| Formula | Space group | experiment | Theory | Result |
|---|---|---|---|---|
| ZrGeTe3 | Pnma | - | HSE06 | calculated lowest direct bandgap 0.43 eV |
| antiperovskite Ca3BiN | Pm-3m | - | HSE06 | calculated lowest direct bandgap 1.05 eV; theoretical density 4.88 g cm⁻³; E_compound − E_competing phases -135 meV per atom |
| Na₃Co₂AlO₆ | C2/m | - | r²SCAN+U | calculated lowest direct bandgap 3.30 eV |
| C8N2F4 | C2 | - | HSE06 | calculated lowest direct bandgap 4.11 eV |
| double perovskite LiLa₂OsO₆ | - | - | HSE06 | calculated lowest direct bandgap 2.40 eV |
| spinel ZnSc₂S₄ | - | optical gap 2.1 eV (spinel, optical absorption) | HSE06 | calculated lowest direct bandgap 1.57 eV |
| (CH₃NH₃)₂HgBr₄ | Cmce | - | HSE06+D3 | calculated lowest direct bandgap 2.63 eV; theoretical density 3.16 g cm⁻³; E_compound − E_competing phases 53 meV per atom |
| CdGa₄As₄Se | R3m | - | HSE06+D3 | calculated lowest direct bandgap 1.36 eV; calculated E_gap with SO coupling 1.24 eV; theoretical density 5.55 g cm⁻³; E_compound − E_competing phases 26 meV per atom |
| Rb₂Tl₁₂Te₇ | P6̄ | - | HSE06 | calculated lowest direct bandgap 1.12 eV; calculated E_gap with SO coupling 0.76 eV; theoretical density 7.10 g cm⁻³; E_compound − E_competing phases 42 meV per atom |
| zinc-blende InSb | F4̄3m | band gap 0.24 eV (zinc blende), density 5.7751 g/cm³ (zincblende, 300 K) | HSE06 | calculated lowest direct bandgap 0.29 eV; theoretical density 5.60 g cm⁻³; E_compound − E_competing phases -224 meV per atom |
| CdIn₄P₄S | R3m | - | HSE06 | calculated lowest direct bandgap 1.30 eV; calculated E_gap with SO coupling 1.26 eV |
| GeTe | Pnma | - | HSE06 | calculated lowest direct bandgap 0.82 eV |
| Ag2HgSnTe2S2 | C2 | - | HSE06 | calculated lowest direct bandgap 0.75 eV |
| Ca₅Ga₆O₁₄ | Cmc2₁ | - | r²SCAN | calculated lowest direct bandgap 3.83 eV |
| AcAlO3 | Pm-3m | - | HSE06 | calculated lowest direct bandgap 5.59 eV; calculated E_gap with SO coupling 5.42 eV |
| FeHfCl6 | P-31c | - | HSE06+D3 | calculated lowest direct bandgap 3.72 eV; theoretical density 3.78 g cm⁻³; E_compound − E_competing phases 6 meV per atom |
| LiGe₂Te₃ | C2/m | - | HSE06 | calculated lowest direct bandgap 1.36 eV |
| Ga₄Al₂O₉ | P3̄c1 | - | HSE06 | calculated lowest direct bandgap 5.73 eV; theoretical density 5.72 g cm⁻³; E_compound − E_competing phases 27 meV per atom |
| Mg₃V₂O₈ | R3̄m | Mg3V2O8 (Cmce): optical gap 3.85 eV (fundamental absorption boundary, optical absorption) | HSE06 | calculated lowest direct bandgap 5.00 eV |
| La₃YO₆ | Ia3̄ | - | HSE06 | calculated lowest direct bandgap 4.80 eV; theoretical density 5.75 g cm⁻³; E_compound − E_competing phases 21 meV per atom |
| Pb₂WO₅ | P2₁/c | Pb2WO5 (C2/c): band gap 3.4 eV (powder, UV/Vis reflectance edge) | HSE06 | calculated lowest direct bandgap 3.89 eV |
| In₃GaO₆ | R3 | - | HSE06 | calculated lowest direct bandgap 3.08 eV |
| Ba₃Mo₂O₉ | C2/c | - | HSE06 | calculated lowest direct bandgap 4.10 eV; calculated E_gap with SO coupling 4.10 eV; theoretical density 6.03 g cm⁻³; E_compound − E_competing phases 33 meV per atom |
| Ca₂Sb₂Te₅ | P3̄m1 | - | HSE06 | calculated lowest direct bandgap 0.94 eV |